Relaxed structures from a DFT study of interstitial Ar in YF3 (Pnma)

They can include metastable forms and reference structures, such as a clean host or a free molecule. Learned potentials proposed many of the starting structures, and made any amorphous part.

A periodic cell (ArF144Y48, charge -2), relaxed in r2SCAN:
193
Lattice="0 -13.7217 0 12.7464 -6.8609 0 0 -6.8609 13.1298" pbc="T T T"
F 3.007 -1.848 0.1
Y 0.776 -11.989 0.221
Y 0.809 -5.168 0.24
Y 7.267 -11.954 0.253
F 9.708 -8.45 0.34
Y 7.17 -5.103 0.286
F 9.694 -15.434 0.412
F 5.35 -13.108 0.37
F 3.272 -8.584 0.363
F 11.656 -20.132 0.51
F 11.638 -17.578 0.521
F 11.677 -13.312 0.539
F 5.24 -10.696 0.48
F 11.671 -10.747 0.525
F 5.275 -6.429 0.517
F 5.234 -3.857 0.599
F 8.859 -10.58 1.42
F 1.992 -13.283 1.545
F 8.545 -17.588 1.636
F 2.081 -10.732 1.639
F 2.108 -6.486 1.645
F 2.059 -3.932 1.601
F 6.719 -15.447 1.712
F 8.555 -13.259 1.679
F 8.512 -6.413 1.664
F 0.073 -1.731 1.728
F 0.134 -8.599 1.801
F 6.546 -8.56 1.827
Y 10.388 -18.876 1.926
Y 3.927 -12.149 1.882
Y 10.441 -12.013 1.938
Y 3.972 -5.192 1.94
Y 2.319 -15.428 2.242
F 6.861 -11.319 2.34
Y 8.77 -15.464 2.515
Y 2.354 -8.628 2.476
Y 8.768 -8.565 2.46
F 6.227 -5.184 2.534
F 12.574 -18.838 2.581
F 12.618 -12.027 2.588
F 4.258 -9.853 2.666
F 4.241 -7.327 2.697
F 10.625 -7.282 2.724
F 4.026 -16.877 2.824
F 10.637 -16.74 2.755
F 10.642 -14.175 2.754
F 10.678 -9.848 2.775
F 5.604 -13.047 2.896
Y 5.272 -15.135 3.474
F 3.399 -13.952 3.464
F 7.412 -16.768 3.791
F 0.956 -14.145 3.784
F 7.451 -7.255 3.83
F 1.088 -3.001 3.85
F 7.52 -14.22 3.882
F 1.045 -9.859 3.875
F 1.055 -7.313 3.86
F 9.435 -18.844 4.007
F 9.448 -12.01 3.987
F 3.011 -11.707 4.04
F 7.566 -9.723 3.973
F 2.998 -5.261 4.005
Y 11.933 -15.45 4.126
Y 5.572 -8.607 4.068
Y 11.947 -8.582 4.118
Y 7.193 -12.044 4.427
Y 7.187 -18.851 4.618
Y 0.856 -12.027 4.639
Y 0.84 -5.15 4.661
F 5.39 -10.762 4.843
F 3.34 -8.612 4.752
F 9.756 -8.546 4.788
F 11.682 -20.15 4.924
F 5.284 -17.758 4.855
F 11.714 -17.592 4.934
F 9.765 -15.462 4.858
F 11.695 -13.298 4.915
F 11.707 -10.737 4.922
F 5.333 -6.51 4.912
F 3.595 -15.674 5.061
F 5.43 -13.341 5.183
F 8.503 -20.133 6.02
F 2.177 -13.332 5.984
F 8.479 -10.792 6.021
F 2.116 -17.641 6.081
F 8.524 -17.538 6.078
Ar 6.334 -15.66 6.06
F 8.514 -13.35 6.059
F 2.077 -10.749 6.124
F 2.116 -6.46 6.056
F 0.144 -15.45 6.195
F 0.152 -8.58 6.205
F 6.495 -8.591 6.182
Y 4.028 -18.881 6.283
Y 10.391 -18.881 6.28
Y 4.042 -12.023 6.289
Y 10.366 -12.006 6.272
Y 2.391 -15.474 6.827
Y 2.372 -8.597 6.824
Y 8.705 -8.597 6.792
F 12.595 -18.894 6.964
F 6.233 -18.843 6.969
Y 8.874 -15.426 6.979
F 12.583 -12.018 6.961
F 4.253 -9.871 7.043
F 10.588 -21.021 7.094
F 10.678 -16.733 7.13
F 10.679 -14.14 7.12
F 6.158 -11.939 7.077
F 10.587 -9.874 7.079
F 4.24 -7.296 7.083
F 4.22 -16.8 7.291
F 4.219 -14.17 7.272
F 7.435 -20.991 8.161
F 1.041 -16.728 8.234
F 1.053 -14.157 8.212
F 7.33 -14.196 8.2
F 7.453 -9.871 8.191
F 1.079 -7.302 8.236
F 7.395 -16.681 8.283
F 1.072 -9.855 8.258
F 3.042 -18.899 8.393
F 9.422 -18.835 8.364
F 3.051 -12.008 8.377
F 9.412 -12.041 8.368
Y 5.561 -8.583 8.448
Y 11.891 -22.304 8.473
Y 11.972 -15.436 8.494
Y 5.417 -15.442 8.759
Y 0.839 -18.857 9.011
Y 7.204 -18.876 9.033
Y 0.844 -12.035 9.007
Y 7.187 -11.995 9.018
F 9.694 -22.312 9.142
F 9.72 -15.427 9.142
F 3.338 -8.598 9.087
F 3.236 -15.452 9.216
F 11.669 -24.443 9.261
F 5.315 -20.156 9.268
F 11.684 -20.161 9.256
F 5.326 -17.607 9.347
F 11.715 -17.586 9.295
F 11.71 -13.286 9.277
F 5.317 -10.709 9.292
F 5.32 -13.277 9.373
F 6.61 -22.274 10.379
F 2.109 -20.151 10.4
F 8.509 -20.151 10.374
F 2.119 -17.596 10.437
F 8.506 -17.558 10.419
F 2.124 -13.294 10.428
F 8.478 -13.324 10.386
F 2.114 -10.748 10.403
F 8.48 -10.739 10.407
F 0.12 -15.443 10.544
F 0.106 -8.579 10.525
Y 10.386 -18.885 10.641
Y 10.365 -11.995 10.645
Y 4.025 -18.893 10.697
F 6.517 -15.429 10.656
Y 4.019 -11.975 10.702
Y 2.313 -8.597 11.129
Y 8.64 -22.297 11.242
F 12.567 -25.695 11.297
F 12.579 -18.921 11.308
F 6.272 -18.838 11.278
Y 2.313 -15.44 11.254
Y 8.728 -15.415 11.271
F 4.234 -16.695 11.433
F 10.62 -14.139 11.419
F 6.215 -12.003 11.355
F 4.242 -9.86 11.441
F 10.574 -23.59 11.471
F 4.198 -21.014 11.453
F 10.596 -21.035 11.453
F 10.595 -16.724 11.472
F 4.232 -14.175 11.466
F 0.939 -9.914 12.504
F 0.963 -7.277 12.512
F 7.334 -23.581 12.592
F 7.392 -20.998 12.59
F 0.997 -16.716 12.596
F 7.421 -16.679 12.629
F 1.008 -14.167 12.598
F 7.402 -14.13 12.633
F 2.979 -18.869 12.708
F 9.431 -18.942 12.655
F 3.012 -12.042 12.729
F 9.372 -12.025 12.699
Y 11.892 -15.438 12.829
Y 11.859 -22.301 12.855
Y 5.505 -15.448 12.92
Y 5.325 -22.209 13.082

A periodic cell (ArF144Y48, charge -1, atomic moments summing to 0.7 μB), relaxed in r2SCAN:
193
Lattice="0 -13.7217 0 12.7464 -6.8609 0 0 -6.8609 13.1298" pbc="T T T"
Y 0.788 -11.979 0.234
Y 0.795 -5.167 0.238
F 3.134 -15.423 0.254
Y 7.215 -11.954 0.272
Y 7.19 -5.112 0.289
F 9.701 -15.405 0.421
F 5.256 -13.187 0.44
F 5.18 -10.701 0.4
F 3.272 -8.57 0.363
F 9.698 -8.491 0.35
F 11.654 -20.136 0.515
F 11.642 -17.574 0.528
F 11.665 -13.294 0.533
F 11.667 -10.727 0.521
F 5.278 -6.418 0.518
F 5.28 -3.854 0.592
F 2.003 -13.247 1.549
F 8.738 -10.619 1.516
F 2.103 -10.709 1.647
F 2.098 -6.469 1.639
F 2.016 -3.933 1.626
F 8.56 -17.585 1.65
F 6.823 -15.468 1.673
F 8.496 -13.222 1.737
F 8.508 -6.409 1.669
F 0.132 -8.583 1.806
F 12.737 -8.568 1.771
F 6.515 -8.541 1.824
Y 10.395 -18.874 1.933
Y 3.999 -12.012 1.92
Y 10.418 -11.998 1.932
Y 3.971 -5.181 1.924
Y 2.142 -15.475 2.272
F 6.58 -11.242 2.316
Y 8.817 -15.461 2.538
Y 2.338 -8.592 2.466
Y 8.739 -8.556 2.458
F 6.216 -5.169 2.547
F 12.581 -18.849 2.592
F 12.591 -12.024 2.594
F 3.981 -16.798 2.714
F 4.231 -9.849 2.676
F 4.23 -7.313 2.701
F 10.601 -7.274 2.746
F 10.668 -16.737 2.759
F 10.652 -14.154 2.751
F 5.724 -13.195 2.828
F 10.64 -9.842 2.774
F 3.595 -14.081 2.993
Y 5.395 -15.264 3.477
F 7.382 -16.756 3.792
F 1.005 -14.168 3.814
F 7.438 -7.252 3.845
F 1.022 -2.995 3.832
F 7.563 -14.263 3.944
F 1.062 -9.86 3.871
F 7.546 -9.748 3.947
F 1.054 -7.301 3.865
F 9.426 -18.83 4.019
F 9.43 -12.01 3.991
F 3.038 -11.869 4.01
F 2.982 -5.223 3.979
Y 11.942 -15.442 4.141
Y 5.566 -8.592 4.082
Y 11.889 -22.29 4.155
Y 7.176 -12.06 4.382
Y 7.179 -18.842 4.634
Y 0.856 -12.015 4.65
Y 0.815 -5.152 4.667
F 5.252 -17.693 4.818
F 5.374 -10.764 4.845
F 3.343 -8.6 4.758
F 9.72 -8.541 4.796
F 11.691 -20.138 4.921
F 11.721 -17.584 4.943
F 9.784 -15.465 4.863
F 11.684 -13.295 4.927
F 11.682 -10.727 4.929
F 5.319 -6.477 4.912
F 3.518 -15.532 4.955
F 5.391 -13.328 5.129
F 8.496 -20.117 6.036
F 2.118 -17.604 6.037
F 2.17 -13.31 6.004
F 8.46 -10.782 6.023
F 8.52 -17.518 6.081
Ar 6.329 -15.612 6.087
F 8.51 -13.342 6.081
F 2.116 -10.737 6.086
F 2.118 -6.441 6.053
F 0.135 -15.435 6.193
F 0.165 -8.573 6.207
F 6.491 -8.574 6.181
Y 4.016 -18.862 6.277
Y 10.389 -18.866 6.29
Y 4.053 -12.02 6.319
Y 10.347 -11.998 6.283
Y 2.381 -15.45 6.813
Y 2.376 -8.585 6.835
Y 8.692 -8.591 6.811
F 6.228 -18.815 6.943
F 12.603 -18.881 6.965
Y 8.882 -15.412 6.995
F 12.585 -12.008 6.958
F 10.59 -21.012 7.09
F 10.684 -16.722 7.139
F 10.687 -14.133 7.136
F 6.156 -11.952 7.089
F 4.258 -9.858 7.068
F 10.578 -9.861 7.085
F 4.235 -7.282 7.093
F 4.208 -16.768 7.248
F 4.218 -14.155 7.27
F 7.426 -20.983 8.18
F 1.037 -16.721 8.218
F 7.33 -14.19 8.23
F 1.049 -14.144 8.217
F 1.075 -9.858 8.249
F 7.434 -9.855 8.212
F 1.079 -7.295 8.241
F 7.39 -16.671 8.29
F 3.03 -18.881 8.38
F 9.419 -18.823 8.37
F 3.043 -11.987 8.398
F 9.409 -12.035 8.378
Y 11.896 -22.293 8.472
Y 11.978 -15.43 8.511
Y 5.547 -8.565 8.472
Y 5.403 -15.431 8.773
Y 7.2 -18.861 9.029
Y 0.833 -18.849 9.016
Y 0.837 -12.018 9.022
Y 7.185 -11.987 9.034
F 9.696 -22.294 9.143
F 3.33 -8.588 9.123
F 3.221 -15.433 9.202
F 9.722 -15.422 9.153
F 11.668 -24.435 9.265
F 5.315 -20.135 9.265
F 11.68 -20.146 9.268
F 5.317 -17.602 9.332
F 11.709 -17.575 9.3
F 11.713 -13.287 9.294
F 5.309 -10.69 9.322
F 5.309 -13.264 9.38
F 6.592 -22.263 10.431
F 2.109 -20.147 10.416
F 8.506 -20.138 10.38
F 2.106 -17.586 10.431
F 8.492 -17.554 10.428
F 2.109 -13.272 10.444
F 8.478 -13.313 10.403
F 2.103 -10.718 10.439
F 8.495 -10.722 10.402
F 0.111 -15.435 10.544
F 0.124 -8.591 10.557
Y 4.014 -18.88 10.699
Y 10.377 -18.87 10.655
F 6.506 -15.421 10.668
Y 4.008 -11.966 10.709
Y 10.37 -11.99 10.652
Y 8.672 -22.281 11.224
Y 2.3 -15.431 11.245
Y 2.341 -8.568 11.195
F 12.567 -25.697 11.309
F 12.575 -18.873 11.319
F 6.247 -18.844 11.306
Y 8.717 -15.415 11.271
F 4.23 -21.017 11.439
F 4.224 -16.661 11.394
F 10.61 -14.142 11.428
F 6.214 -11.992 11.364
F 10.58 -23.576 11.475
F 10.598 -21.014 11.459
F 10.59 -16.716 11.467
F 4.216 -14.152 11.468
F 4.226 -9.852 11.497
F 7.382 -23.584 12.569
F 7.398 -20.973 12.591
F 0.998 -16.703 12.601
F 7.406 -16.685 12.642
F 0.999 -14.155 12.595
F 7.406 -14.131 12.639
F 1.003 -9.856 12.6
F 0.973 -7.283 12.55
F 9.404 -18.911 12.695
F 2.978 -18.846 12.704
F 9.385 -12.02 12.709
Y 11.878 -15.428 12.815
F 3.018 -12.011 12.757
Y 11.861 -22.294 12.862
Y 5.496 -15.426 12.902
Y 5.461 -22.257 12.994

A periodic cell (ArF72Y24), relaxed in r2SCAN with forces of up to 0.22 eV/Å left:
97
Lattice="6.3732 -6.8609 4.3766 -6.3732 -6.8609 -4.3766 6.3732 0 -8.7532" pbc="T T T"
F 2.001 -6.429 -11.481
Y 2.264 -8.592 -10.736
F 3.907 -7.201 -10.271
F 0.978 -7.299 -9.351
Y 5.457 -8.571 -9.07
F 2.991 -5.078 -9.146
Y 5.51 -1.743 -9.071
Y 0.794 -5.173 -8.526
F 3.267 -8.672 -8.393
F 5.276 -6.452 -8.288
F 5.28 -3.897 -8.304
F 5.227 -10.732 -8.238
F -1.113 -6.439 -8.196
F 2.107 -10.792 -7.324
F 2.121 -6.476 -7.167
F 8.427 -10.734 -7.055
F 0.196 -8.548 -7.131
F 8.455 -6.439 -7.082
F 2.108 -3.88 -7.129
F 8.472 -3.934 -7.131
F 6.453 -8.627 -6.983
F 6.436 -1.732 -7.008
Y 3.936 -12.044 -6.85
Y 3.959 -5.177 -6.921
Y -2.097 -5.301 -6.485
Y 2.284 -8.63 -6.38
Y 8.672 -8.616 -6.319
F 6.18 -5.18 -6.332
Y 2.333 -1.76 -6.327
F 6.143 -12.007 -6.189
F 0.069 -5.2 -6.203
F 4.187 -7.335 -6.069
F 4.147 -9.914 -6.009
F -2.014 -7.514 -6.037
F 4.221 -3.069 -6.048
F 4.171 -0.462 -6.01
F 0.923 -10.021 -5.283
F 7.36 -7.353 -4.993
F 7.361 -3.025 -5.044
F 2.818 -12.016 -4.936
F 7.357 -9.884 -4.907
F 0.995 -7.384 -4.895
F -5.352 -7.3 -4.922
F 9.465 -5.192 -4.893
F 1.036 -3.067 -4.931
F 2.981 -5.181 -4.778
Y 5.49 -1.742 -4.66
Y 5.469 -8.638 -4.643
F -3.397 -5.143 -4.645
Y 7.289 -5.186 -4.451
Y -0.795 -8.683 -4.434
F -1.213 -6.294 -4.102
Y 0.772 -5.2 -4.077
F -3.076 -8.594 -4.008
F 9.676 -8.627 -4.043
F -1.108 -10.855 -3.923
F 3.323 -8.597 -3.94
F 11.623 -6.47 -3.854
F 5.3 -6.429 -3.941
F 3.345 -1.857 -3.946
F 5.29 -10.789 -3.769
F 5.387 -3.954 -3.846
F -1.062 -3.867 -3.838
Y 1.015 -11.795 -3.687
F 0.825 -9.637 -3.043
F 8.51 -6.511 -2.905
F 2.064 -6.505 -2.728
F 2.023 -3.908 -2.707
F 2.305 -13.329 -2.627
F 2.619 -10.887 -2.551
F 6.528 -8.516 -2.595
Y 3.84 -5.172 -2.629
Y -2.43 -5.162 -2.46
F 0.158 -1.771 -2.531
F -0.437 -7.91 -2.393
F -0.201 -5.207 -1.858
Y 2.384 -1.766 -1.883
F -2.164 -9.862 -1.766
Y 2.421 -8.652 -1.846
Ar 6.39 -5.455 -1.762
F -0.148 -11.992 -1.734
F 4.252 -7.239 -1.654
F 4.216 -3.151 -1.663
F -2.171 -3.02 -1.714
F 4.422 -9.807 -1.583
F 1.008 -9.887 -0.526
F 1.096 -7.351 -0.484
F 1.053 -3.031 -0.518
F 7.55 -7.401 -0.444
F 3.007 -5.226 -0.443
Y 5.61 -8.554 -0.21
Y 0.803 -5.194 0.193
Y 0.735 -12.013 0.347
F 3.337 -8.587 0.386
F 5.473 -6.441 0.597
Y 4.005 -5.199 1.822
F 4.218 -7.33 2.652

A periodic cell (ArF72Y24, charge +2), relaxed in HSE06 with forces of up to 0.34 eV/Å left:
97
Lattice="6.3732 -6.8609 4.3766 -6.3732 -6.8609 -4.3766 6.3732 0 -8.7532" pbc="T T T"
F 2.014 -6.417 -11.487
Y 2.261 -8.615 -10.71
F 1.051 -7.346 -9.278
F 3.021 -5.153 -9.229
Y 5.634 -1.774 -8.946
F 3.363 -8.615 -8.463
Y 0.859 -5.192 -8.533
F 5.247 -10.715 -8.296
F 5.273 -6.551 -8.196
F -1.043 -6.46 -8.247
F 5.404 -3.934 -8.13
F 2.181 -10.776 -7.12
F 8.476 -10.665 -7.089
F 2.175 -6.465 -7.115
F 2.152 -3.927 -7.078
Ar 6.411 -8.651 -6.959
F 8.565 -6.579 -7.001
F 8.505 -3.973 -6.985
F 0.143 -8.638 -6.941
F 6.489 -1.751 -6.903
Y 4.031 -12.051 -6.804
Y 4.03 -5.198 -6.826
Y 2.39 -8.651 -6.364
F -0.132 -5.215 -6.269
F 6.221 -11.95 -6.197
Y 2.384 -1.756 -6.212
Y 8.959 -8.642 -6.051
F 6.256 -5.291 -6.144
F -2.086 -7.293 -6.019
F 4.249 -3.052 -5.99
F 4.239 -0.487 -5.992
F 4.232 -9.895 -5.946
F 4.222 -7.351 -5.919
F 1.111 -7.389 -4.979
F 1.088 -9.914 -4.935
F -5.334 -7.284 -4.888
F 1.089 -3.069 -4.89
F 7.404 -3.047 -4.895
F 7.41 -9.863 -4.843
F 7.395 -7.388 -4.837
F -3.362 -5.162 -4.753
F 3.11 -5.159 -4.769
F 9.421 -5.243 -4.771
F 3.054 -12.047 -4.734
Y -0.797 -8.643 -4.712
Y 5.524 -1.771 -4.591
Y 0.938 -5.264 -4.399
Y 5.434 -8.618 -4.315
Y 0.864 -12.039 -4.098
Y 7.238 -5.204 -4.064
F -3.026 -8.551 -4.007
F -1.032 -10.777 -3.874
F 3.301 -8.642 -3.87
F 9.784 -8.649 -3.942
F 3.334 -1.776 -3.921
F 5.33 -10.775 -3.807
F -0.919 -6.454 -3.824
F 11.708 -6.455 -3.794
F -0.98 -3.975 -3.831
F 5.343 -3.939 -3.79
F 5.332 -6.467 -3.748
F 2.204 -6.468 -2.766
F 2.149 -13.302 -2.676
F 2.14 -10.749 -2.683
F 8.527 -6.486 -2.686
F 2.119 -3.873 -2.721
F 0.155 -8.592 -2.63
Y -2.5 -5.163 -2.634
Y 4.017 -12.038 -2.494
F 0.214 -1.81 -2.504
F 6.535 -8.621 -2.435
Y 4.083 -5.217 -2.367
F 0.707 -4.648 -2.049
F -0.151 -12.004 -1.795
F -2.184 -9.882 -1.809
Y 2.386 -8.607 -1.846
F -2.247 -7.28 -1.794
F 6.261 -5.205 -1.758
Y 2.385 -1.661 -1.832
F 4.267 -9.9 -1.611
F 4.263 -7.359 -1.585
F -2.019 -3.104 -1.614
F 4.197 -3.045 -1.646
F -0.502 -5.422 -1.437
Y -0.927 -8.583 -0.651
F 0.991 -9.842 -0.549
F 7.459 -7.355 -0.455
F 1.033 -7.298 -0.532
F 1.152 -2.991 -0.371
F 3.016 -5.216 -0.314
Y 5.576 -8.642 -0.167
Y 0.758 -11.991 0.257
F 3.396 -8.646 0.514
Y 0.879 -5.242 0.521
F 5.354 -6.479 0.571
Y 4.065 -5.22 1.937
F 4.376 -7.357 2.785

A periodic cell (ArF72Y24, charge +1, net moment 1 μB), relaxed in HSE06 with forces of up to 0.22 eV/Å left:
97
Lattice="6.3732 -6.8609 4.3766 -6.3732 -6.8609 -4.3766 6.3732 0 -8.7532" pbc="T T T"
F 2.078 -6.48 -11.469
Y 2.288 -8.611 -10.731
F 0.974 -7.346 -9.321
F 2.992 -5.205 -9.176
Y 5.469 -8.648 -9.071
Y 5.485 -1.752 -9.04
Y 0.782 -5.19 -8.533
F 3.265 -8.622 -8.449
F 5.235 -6.507 -8.275
F 5.245 -3.921 -8.285
F 5.246 -10.765 -8.208
F -1.106 -6.45 -8.239
F 2.086 -10.793 -7.242
F 2.064 -6.476 -7.167
F 8.465 -6.472 -7.155
F 8.474 -10.786 -7.097
F 2.08 -3.92 -7.142
F 8.423 -3.945 -7.096
F 0.065 -8.666 -7.045
F 6.468 -8.622 -6.982
F 6.446 -1.765 -6.986
Y 3.94 -5.206 -6.927
Y 3.95 -12.048 -6.807
Y -2.307 -5.194 -6.774
Y 2.218 -8.641 -6.475
Y 8.724 -8.65 -6.349
F 6.17 -5.206 -6.342
Y 2.296 -1.758 -6.345
F 6.169 -12.033 -6.193
F -0.164 -5.181 -6.217
F 4.168 -3.069 -6.057
F 4.132 -9.887 -6.035
F -2.121 -7.399 -6.038
F 4.099 -7.369 -6.042
F 4.144 -0.471 -6.011
F 0.839 -10.067 -5.042
F 7.422 -9.91 -4.952
F 0.916 -7.358 -5.035
F 7.464 -7.358 -5.017
F 0.987 -3.047 -4.976
F 7.375 -3.011 -4.987
F 9.452 -5.192 -4.872
Y 5.594 -8.613 -4.782
F 2.947 -5.216 -4.803
F 2.938 -12.021 -4.7
F -3.344 -5.218 -4.721
Y 5.454 -1.768 -4.679
Y -0.891 -8.671 -4.642
Y 7.291 -5.176 -4.469
F 2.508 -9.095 -4.19
Y 0.716 -5.218 -4.175
F -3.101 -8.669 -4.038
F 9.68 -8.645 -4.01
F 5.418 -6.377 -4.008
F 3.301 -1.817 -3.96
F 5.296 -10.738 -3.865
F -1.108 -6.496 -3.87
F -1.09 -3.917 -3.872
F 5.326 -3.945 -3.89
F -1.09 -10.828 -3.824
F 11.633 -6.471 -3.818
Y 0.878 -12.053 -3.733
F 3.882 -8.138 -3.501
F 1.998 -6.516 -2.781
F 8.502 -6.47 -2.848
F 2.002 -3.927 -2.786
Y 3.783 -5.21 -2.677
F 2.187 -13.365 -2.609
F 0.143 -8.69 -2.59
F 6.513 -8.526 -2.622
F 0.14 -1.765 -2.592
F 2.145 -10.812 -2.501
Y -2.394 -5.204 -2.482
Y 2.33 -1.802 -1.898
Y 2.337 -8.6 -1.808
Ar 6.322 -5.367 -1.81
F -0.212 -5.212 -1.838
F -0.186 -12.031 -1.732
F -2.201 -9.912 -1.715
F -2.181 -7.367 -1.724
F 4.184 -3.151 -1.698
F -2.161 -3.043 -1.704
F 4.248 -9.87 -1.627
F 4.187 -7.141 -1.467
F 0.998 -9.892 -0.476
F 0.986 -7.346 -0.549
F 7.463 -7.335 -0.469
F 2.923 -5.145 -0.479
F 0.994 -3.047 -0.546
F 0.995 -0.48 -0.527
Y 5.544 -8.602 -0.264
Y 0.762 -5.192 0.196
Y 0.774 -12.059 0.328
F 3.306 -8.63 0.37
F 5.386 -6.476 0.622
Y 3.953 -5.202 1.838
F 4.19 -7.343 2.691

A periodic cell (ArF72Y24), relaxed in HSE06:
97
Lattice="6.3732 -6.8609 4.3766 -6.3732 -6.8609 -4.3766 6.3732 0 -8.7532" pbc="T T T"
F 1.954 -6.373 -11.564
Y 2.098 -8.737 -11.02
Y 5.348 -8.359 -9.447
F 1.073 -7.36 -9.367
F 3.038 -5.165 -9.206
Y 5.609 -1.765 -9.049
Y 0.91 -5.205 -8.489
F 5.206 -10.85 -8.297
F 3.566 -8.587 -8.187
F -0.976 -6.452 -8.21
F 5.388 -3.961 -8.23
F 5.45 -6.577 -7.847
F 2.207 -10.758 -7.125
F 8.498 -10.665 -7.105
F 8.542 -6.587 -7.091
F 2.234 -6.481 -7.127
F 8.396 -4.079 -7.112
F 2.195 -3.906 -7.068
Ar 6.35 -8.884 -6.995
F 0.234 -8.578 -6.945
F 6.318 -1.77 -6.936
Y 4.049 -12.05 -6.8
Y 4.087 -5.199 -6.739
Y 2.438 -8.611 -6.283
Y 2.414 -1.748 -6.212
F 6.211 -11.954 -6.144
Y 8.907 -8.606 -6.122
F -2.062 -7.302 -6.062
F -0.09 -5.197 -6.135
F 6.166 -5.119 -5.983
F 4.249 -3.039 -5.959
F 4.26 -0.454 -5.997
F 4.224 -9.938 -5.838
F 4.258 -7.365 -5.796
F 1.115 -9.894 -4.904
F 7.355 -7.388 -4.914
F -5.318 -7.296 -4.928
F 1.137 -7.307 -4.896
F 7.478 -3.007 -4.944
F 7.442 -9.859 -4.821
F 9.39 -5.283 -4.819
F -3.342 -5.154 -4.768
F 1.092 -3.021 -4.847
F 3.063 -12.059 -4.718
Y -0.736 -8.581 -4.721
F 3.095 -5.237 -4.743
Y 5.583 -1.74 -4.606
Y 5.454 -8.616 -4.3
Y 0.866 -12.032 -4.059
F -2.979 -8.575 -4.104
Y 7.26 -5.173 -4.097
Y 0.918 -5.139 -4.066
F 9.772 -8.612 -3.979
F 3.393 -1.652 -3.978
F -1.091 -3.921 -3.881
F -1.014 -10.734 -3.825
F 3.293 -8.622 -3.842
F -1.007 -6.452 -3.84
F 11.718 -6.497 -3.816
F 5.404 -3.869 -3.771
F 5.391 -10.783 -3.75
F 5.39 -6.453 -3.698
F 2.475 -3.771 -2.857
F 2.179 -13.311 -2.674
F 2.162 -10.763 -2.663
F 8.534 -6.497 -2.711
F 0.143 -8.557 -2.638
F 2.173 -6.431 -2.622
Y -2.438 -5.218 -2.537
F 0.208 -1.777 -2.528
Y 4.075 -12.044 -2.427
F 6.57 -8.611 -2.429
Y 4.113 -5.16 -2.388
F 0.447 -4.498 -1.988
Y 2.431 -1.727 -1.917
F -0.166 -12.062 -1.841
Y 2.375 -8.636 -1.823
F -2.629 -7.461 -1.816
F -2.304 -9.897 -1.75
F 4.284 -9.871 -1.658
F 6.301 -5.163 -1.733
F 4.271 -7.365 -1.612
F -2.066 -3.069 -1.637
F 4.368 -2.995 -1.635
F -0.841 -6.206 -1.335
F 0.899 -9.868 -0.607
F 1.103 -7.421 -0.466
F 7.462 -7.331 -0.458
F 3.072 -5.167 -0.375
F 1.208 -2.857 -0.293
Y 5.567 -8.627 -0.195
Y 0.798 -5.252 0.049
Y 0.765 -11.985 0.206
F 3.378 -8.653 0.452
F 5.329 -6.463 0.528
Y 3.988 -5.196 1.883
F 4.343 -7.344 2.721

A periodic cell (ArF72Y24, charge -1, net moment 1 μB), relaxed in HSE06:
97
Lattice="6.3732 -6.8609 4.3766 -6.3732 -6.8609 -4.3766 6.3732 0 -8.7532" pbc="T T T"
F 1.949 -6.372 -11.605
Y 2.083 -8.73 -10.999
F 3.531 -7.367 -10.266
F 1.011 -7.333 -9.406
F 3.015 -5.066 -9.205
Y 5.605 -1.769 -9.06
Y 0.894 -5.199 -8.486
F 5.212 -10.883 -8.306
F -0.998 -6.443 -8.206
F 5.387 -3.942 -8.245
F 3.619 -8.662 -8.137
F 5.426 -6.485 -7.915
F 2.24 -6.474 -7.173
F 2.201 -10.784 -7.131
F 8.487 -10.663 -7.104
F 0.316 -8.575 -7.073
F 8.526 -6.617 -7.087
F 8.336 -4.112 -7.142
F 2.179 -3.888 -7.071
Ar 6.319 -8.799 -7.047
F 6.309 -1.78 -6.952
Y 4.046 -12.044 -6.803
Y -2.277 -5.199 -6.78
Y 4.077 -5.196 -6.764
Y 2.418 -8.615 -6.314
F -0.06 -5.176 -6.156
Y 2.417 -1.746 -6.217
F 6.206 -11.954 -6.146
Y 8.881 -8.629 -6.123
F -2.045 -7.313 -6.046
F 6.13 -5.132 -5.953
F 4.247 -3.038 -5.964
F 4.257 -0.452 -5.999
F 4.22 -9.947 -5.824
F 4.245 -7.348 -5.803
F -5.352 -7.285 -4.955
F 7.457 -3.026 -4.961
F 1.09 -9.911 -4.926
F 7.354 -7.387 -4.906
F 1.121 -7.286 -4.924
F 7.415 -9.859 -4.844
F 9.365 -5.321 -4.82
F 3.089 -5.215 -4.769
F -3.332 -5.142 -4.76
F 1.113 -3.02 -4.844
F 3.057 -12.073 -4.734
Y 5.576 -1.739 -4.597
Y -0.791 -8.565 -4.5
Y 5.452 -8.616 -4.333
F -3.096 -8.499 -4.103
Y 0.938 -5.151 -4.072
Y 7.245 -5.179 -4.088
Y 0.881 -12.009 -4.046
F 9.758 -8.625 -3.985
F 3.394 -1.651 -3.974
F -1.016 -6.379 -3.887
F -1.073 -3.903 -3.86
F -1.023 -10.752 -3.754
F 5.383 -10.783 -3.751
F 3.331 -8.615 -3.808
F 11.701 -6.512 -3.814
F 5.382 -6.452 -3.689
F 5.392 -3.863 -3.744
F 2.495 -3.759 -2.846
F 2.191 -13.312 -2.669
F 2.225 -10.782 -2.661
F 0.509 -8.592 -2.688
F 8.532 -6.506 -2.712
F 2.234 -6.399 -2.621
Y -2.456 -5.232 -2.529
F 0.219 -1.78 -2.532
F 6.585 -8.611 -2.448
Y 4.129 -5.142 -2.359
F 0.46 -4.507 -1.995
Y 2.45 -1.721 -1.899
F -0.172 -12.06 -1.831
Y 2.468 -8.641 -1.761
F -2.447 -9.985 -1.702
F 6.308 -5.177 -1.717
F 4.349 -9.887 -1.632
F 4.327 -7.348 -1.576
F -2.07 -3.071 -1.648
F -0.825 -6.264 -1.458
F 4.367 -2.994 -1.55
Y -1.025 -8.425 -0.94
F 0.948 -9.904 -0.6
F 1.124 -7.415 -0.479
F 7.478 -7.327 -0.457
F 3.085 -5.19 -0.352
F 1.19 -2.862 -0.327
Y 5.606 -8.627 -0.183
Y 0.78 -5.273 0.022
Y 0.753 -11.983 0.2
F 3.407 -8.655 0.467
F 5.354 -6.468 0.555
Y 3.952 -5.229 1.882
F 4.324 -7.357 2.721
